{"compound": "rock-salt VO", "space_group": "Fm-3m", "system": "-1.5% biaxial strain in the (110) plane", "method": "MACE-MPA-0 (machine-learned potential)", "volume per atom [Å³/atom]": 10.8, "experiment": "unstrained VO (Fm-3m): volume = 8.57 Å³/atom (diffraction)"}
{"compound": "RuNi", "space_group": "Pm-3m", "method": "GGA-PBE", "volume per atom [Å³/atom]": 12.4}
{"compound": "Li2TaNbO6 (lithium tantalum niobium oxide)", "space_group": "C2, #5", "method": "MACE-MPA-0 (machine-learned potential)", "volume per atom [Å³/atom]": 12.6}
{"compound": "SrCaTi2O6 (strontium calcium titanium oxide)", "space_group": "P4mm, #99", "system": "ε_biax = +1.2% in the (001) plane", "method": "MACE-MPA-0 (machine-learned potential)", "volume per atom [Å³/atom]": 12.3}
{"compound": "PbFe2HfO6 (lead iron hafnium oxide)", "space_group": "R3, #146", "method": "GGA-PBE", "volume per atom [Å³/atom]": 12.3}
{"compound": "rock-salt tin antimonide", "method": "PET-OMat-S (machine-learned potential)", "volume per atom [Å³/atom]": 29.5, "experiment": "volume = 28.79 Å³/atom (diffraction)"}
{"compound": "CoAuSn8", "space_group": "C222", "method": "WC", "volume per atom [Å³/atom]": 23.7}
{"compound": "Mg4Zn4S5Se3", "space_group": "R3m, #160", "system": "ε_biax = -2% in the (0001) plane", "method": "SevenNet-0 (machine-learned potential)", "volume per atom [Å³/atom]": 22.4}
{"compound": "Cd4HgZnS6 (cadmium mercury zinc sulfide)", "space_group": "Cm, #8", "system": "P = 4 GPa", "method": "SevenNet-0 (machine-learned potential)", "volume per atom [Å³/atom]": 23.8}
{"compound": "YAlAs2", "space_group": "P4/mmm", "method": "WC", "volume per atom [Å³/atom]": 21.8}
{"compound": "KScHf2O6 (potassium scandium hafnium oxide)", "space_group": "Amm2, #38", "system": "P = 5 GPa", "method": "PET-OMAD-S+D3(BJ) (machine-learned potential)", "volume per atom [Å³/atom]": 12.9}
{"compound": "VWGe4 (vanadium tungsten germanide)", "space_group": "Pmc2_1, #26", "method": "DFT-LDA", "volume per atom [Å³/atom]": 15.0}
{"compound": "Si4CGe3", "space_group": "Amm2, #38", "system": "[010] axis strained uniaxially by +0.5%", "method": "GGA-PBEsol", "volume per atom [Å³/atom]": 18.3}
{"compound": "Zn2SSe", "space_group": "P-4m2", "method": "optB88-vdW", "volume per atom [Å³/atom]": 21.5}
{"compound": "Mg6SeTe5", "space_group": "Cmmm, #65", "system": "ε_biax = +2.4% in the (001) plane", "method": "MACE-MPA-0 (machine-learned potential)", "volume per atom [Å³/atom]": 26.7}
{"compound": "germania", "space_group": "C2/c, #15", "method": "SevenNet-l3i5+D3(BJ) (machine-learned potential)", "volume per atom [Å³/atom]": 15.2, "experiment": "GeO2 (P42/mnm): volume = 9.21 Å³/atom (diffraction)"}
{"compound": "FePt2Mn intermetallic", "space_group": "Pmmm, #47", "system": "[010] axis strained uniaxially by -2%", "method": "PET-OMat-S (machine-learned potential)", "volume per atom [Å³/atom]": 13.0}
{"compound": "TiTa2NbC4 (titanium tantalum niobium carbide)", "space_group": "R3m, #160", "system": "ε_biax = -1% in the (0001) plane", "method": "GGA-PBEsol", "volume per atom [Å³/atom]": 10.6}
{"compound": "Ag6GaSb (silver gallium antimonide)", "space_group": "Pmm2, #25", "method": "PET-OMAD-S (machine-learned potential)", "volume per atom [Å³/atom]": 17.5}
{"compound": "Ag5F3Cl2", "space_group": "R-3m, #166", "system": "P = 3 GPa", "method": "PET-MAD-S 1.6 (machine-learned potential)", "volume per atom [Å³/atom]": 15.9}
{"compound": "La2MnCoSi2 (lanthanum manganese cobalt silicide)", "space_group": "P-4m2, #115", "system": "[110] axis strained uniaxially by +1.2%", "method": "MACE-MPA-0 (machine-learned potential)", "volume per atom [Å³/atom]": 20.6}
{"compound": "SrCaSn2O6 (strontium calcium tin oxide)", "space_group": "P4/mmm, #123", "method": "GGA-PBE", "volume per atom [Å³/atom]": 13.7}
{"compound": "Sn2CGe", "space_group": "P-4m2, #115", "method": "PET-OMAD-S (machine-learned potential)", "volume per atom [Å³/atom]": 21.6}
{"compound": "LaYAl2O6 (lanthanum yttrium aluminum oxide)", "space_group": "R32, #155", "method": "GGA-PBE", "volume per atom [Å³/atom]": 10.8}
{"compound": "WReS4 (tungsten rhenium sulfide)", "space_group": "P-6m2, #187", "method": "PBE+D3(BJ)", "volume per atom [Å³/atom]": 17.1}
{"compound": "Zr2SnGeO8", "space_group": "Cmm2, #35", "method": "WC", "volume per atom [Å³/atom]": 12.0}
{"compound": "Ti2Nb3ZrN6 (titanium niobium zirconium nitride)", "space_group": "P3m1, #156", "method": "SevenNet-l3i5 (machine-learned potential)", "volume per atom [Å³/atom]": 10.8}
{"compound": "Co4GeSi3", "space_group": "P2_1, #4", "system": "P = 7.5 GPa", "method": "GGA-PBE", "volume per atom [Å³/atom]": 10.9}
{"compound": "rhombohedral trinickel diselenide", "method": "GGA-PBE", "volume per atom [Å³/atom]": 15.3, "experiment": "volume = 15.21 Å³/atom (diffraction)"}
{"compound": "SrPbHf2Se6 (strontium lead hafnium selenide)", "space_group": "Amm2, #38", "method": "MACE-MPA-0 (machine-learned potential)", "volume per atom [Å³/atom]": 27.5}
{"compound": "rutile magnesium fluoride", "system": "P = 2.5 GPa", "method": "MACE-MPA-0 (machine-learned potential)", "volume per atom [Å³/atom]": 11.1, "experiment": "MgF2 (P42/mnm) at ambient pressure: volume = 10.73 Å³/atom (diffraction)"}
{"compound": "CoNi2Si6 (cobalt nickel silicide)", "space_group": "Immm, #71", "method": "GFN1-xTB (tight binding)", "volume per atom [Å³/atom]": 14.4}